Crystal & Symmetry & System & Theory & Remark & Result & expt. \\
\hline
Na$_{6}$AsPSe$_{8}$ & P$\bar{4}$ & - & r2SCAN meta-GGA & doubtful & computed widest DOS gap near the Fermi level E$_{F}$ 0.971 eV & - \\
C15 MgZn$_{2}$ & - & Hf-on-Mg substitution, 1 of 8 replaced & revPBE & - & substitution energy E$_{sub}$ -0.17 eV & - \\
AlBN2 & Cm & (010) surface, 4.0 Å film & HSE06@PBE & - & computed band-gap energy 2.47 eV & - \\
rock-salt SnSe & - & Bi-on-Sn substitution, 1 of 16 replaced & DFT (PBE) & - & computed energy of the lowest unoccupied state relative to the highest occupied state 0.000 eV & - \\
TiTaO$_{4}$ & I4$_{1}$md & (110) face, thickness t = 7.1 Å & DFT (PBE) & - & highest spin magnetic moment among all atomic sites 0.100 μ_B & - \\
Co2NiSi6 & I4/mmm & - & DFT (PBEsol) & - & mean atomic volume 12.6 Å³/atom & - \\
FeAlF$_{5}$ & Immm & (100) face, thickness t = 9.0 Å & RPBE & - & ionization energy 3.78 eV & - \\
ZnCuRh$_{4}$O$_{8}$ & F$\bar{4}$3m & - & PW91 & doubtful: it includes the strain energy of another functional's geometry & mixing enthalpy with respect to Fd$\bar{3}$m ZnRh$_{2}$O$_{4}$ and Fd$\bar{3}$m CuRh$_{2}$O$_{4}$ -3.774 meV per atom & - \\
Hf$_{2}$PtNiGe$_{2}$ & P$\bar{4}$m2 & Ag-on-Ni substitution, 1 of 4 replaced & optB88-vdW & doubtful & net spin magnetization integrated over the cell 0.185 μ_B; highest spin magnetic moment among all atomic sites 0.017 μ_B & - \\
CaFCl & P6$_{3}$/mmc & - & r²SCAN+rVV10 & - & mean atomic volume 17.8 Å³/atom & CaFCl (P4/nmm): volume 17.23 Å³/atom (diffraction) \\
K$_{2}$GeAs$_{2}$ & Ibam & neutral Ge vacancy defect, 30-atom supercell & DFT (PBE) & - & computed widest DOS gap near the Fermi level E$_{F}$ 0.489 eV; computed energy of the lowest unoccupied state relative to the highest occupied state 0.000 eV & - \\
Co$_{2}$Cu$_{2}$Al & Imm2 & (110) face, thickness t = 4.1 Å & PET-OMat-S (machine-learned potential) & - & specific surface energy 1.53 J m-2 & - \\